## W3MoS8 (Imm2)
LDA results
calculated energy band gap: 0.79 eV
lab value: Mo0.25W0.75S2 (alloy, P63/mmc): band gap 2.27 eV (1 layer, 300 K, scanning tunnelling spectroscopy)

## HfWN2 (P-6m2), (11-20) surface, 4.4 Å film
PBEsol results
calculated energy band gap: 0.00 eV